Calculated properties

Task: estimate the revTPSS result for In₂Au₂Pd [P-3m1] (remark: doubtful: it includes the strain energy of another functional's geometry).
Answer: E_f -0.17 eV atom⁻¹

Q: What does DFT-PBEsol give for tricalcium tungstate [C2/m] (+3% [100] uniaxial strain)?
A: The strain energy Es is 6.619 meV atom⁻¹ and the applied uniaxial stress (σ > 0 for tension) is 5.399 GPa.

Task: estimate the DFT (r2SCAN) result for In₄BN₄Sb [R3m] (pressurized to 3 GPa) (remark: doubtful).
Answer: DOS near EF (about ±0.2 eV) 0.094 states/eV per atom

Q: What does hybrid DFT (HSE06) give for silver(I) oxide [P4₂/mnm]?
A: The E_f is 0.09 eV atom⁻¹.
When Ag2O (Pn-3m) is measured, the formation enthalpy is -30.6 kJ/mol (298 K).

Q: What does HISS give for RuRh₃Al₄ [P4/mmm] (remark: without LO-TO splitting)?
A: The highest-frequency Γ mode without LO–TO splitting is 440 cm⁻¹.

Task: estimate the BLYP result for Ag₂UO₄ [I4/mmm] (remark: doubtful: it includes the strain energy of another functional's geometry).
Answer: E_f -1.90 eV atom⁻¹

Task: estimate the DFT-PBEsol result for NiRu₂Al₃ [P-3m1].
Answer: product of resistivity and electron mean free path along the c direction 17.21 10⁻¹⁶ Ω m²

Task: estimate the DFT-PBEsol result for magnesium metagermanate ilmenite (under biaxial strain of -1.5% in the (10-10) plane).
Answer: lowest zone-center optical phonon frequency (negative if imaginary) 201.6 cm⁻¹

Q: What does DFT (r2SCAN) give for LiZrIrSi [F-43m]?
A: The direction-averaged lattice contribution to the thermal conductivity at 300 K is 8.771 W/m·K and the directionally averaged lattice thermal conductivity at 300 K without isotope scattering is 8.959 W/m·K.

Q: What does DFT (r2SCAN) give for Al₂Sn₂Se₃S [Fmm2]?
A: The DOS near EF (about ±0.4 eV) is 0.266 states/eV per atom.

Q: What does hybrid DFT (HSE06) give for SrCaTi₂F₁₀ [C2]?
A: The maximum zone-centre vibrational frequency of the computational cell is 588.3 cm⁻¹, the maximum local spin moment is 0.761 Bohr magnetons and the mixing energy relative to CaTiF₅ and SrTiF₅ in the C2/c structure is 1.796 meV atom⁻¹.

Task: estimate the DFT (r2SCAN) result for PtAgCu6 [P4/mmm].
Answer: E_f -0.04 eV atom⁻¹

Q: What does DFT-PBEsol give for copper [Fm-3m] (under biaxial strain of +0.5% in the (110) plane)?
A: The volume per atom is 11.4 Å³ per atom.
In experiments on unstrained Cu (Fm-3m), the volume is 11.81 Å³/atom (diffraction).

Q: What does PET-OMAD-S (machine-learned potential) give for La₂YGe [P4/mmm]?
A: The volume per atom is 26.3 Å³ per atom.

Task: estimate the BEEF-vdW result for RbInO₂ [R-3m] (+1.5% [0001] uniaxial strain).
Answer: strain energy Es 1.429 meV atom⁻¹ and applied uniaxial stress (σ > 0 for tension) 2.057 GPa

Q: What does MVS give for Ba₃PtO₄ [I4/mmm] (remark: doubtful)?
A: The direction-averaged hole mass mh (harmonic mean) is 2.677 m₀.

Q: What does DFT (r2SCAN) give for La₂Ag₂O₅ [C2/m] (pressurized to 2 GPa)?
A: The cell parameter a is 13.00 Å, the cell parameter along the b axis is 4.231 Å, the c lattice constant is 5.199 Å, the calculated density is 7.100 g/cm^3, the mean nearest-neighbour distance is 2.151 Å and the shortest center-to-vertex distance in the Ag coordination polyhedron is 2.071 Å.

Q: What does DFT (r2SCAN) give for SrCa3Te4 [Cmmm]?
A: The mean electronic dielectric constant ε∞ is 5.742 and the directionally averaged long-wavelength refractive index is 2.396.

Task: estimate the DFT (r2SCAN) result for CsBaHgSb [F-43m].
Answer: lowest zone-center optical phonon frequency (negative if imaginary) 38.18 cm⁻¹

Task: estimate the DFT (r2SCAN) result for Sc₂GeO₅ [Cmc2₁].
Answer: volume per atom 12.0 Å³ per atom
Experiment gives Sc2GeO5 (C2/c) a volume of 12.69 Å³/atom (diffraction).

Q: What does DFT-PBEsol give for ScAgS₂ [P-42₁m]?
A: The E_f is -1.25 eV atom⁻¹.

Task: estimate the DFT-PBEsol result for CdHgZn2Te4 [Amm2].
Answer: electron effective mass m* 0.03 m₀

Task: estimate the optB88-vdW result for Sr₂SeI₂ [P-3m1].
Answer: C13 10.53 GPa, C33 25.89 GPa, C44 7.38 GPa and VRH Poisson's ratio 0.268

Q: What does DFT (r2SCAN) give for CdY2SiO6 [R-3] (on the lattice of CdLa2SiO6)?
A: The calculated minimum direct band gap is 4.201 eV.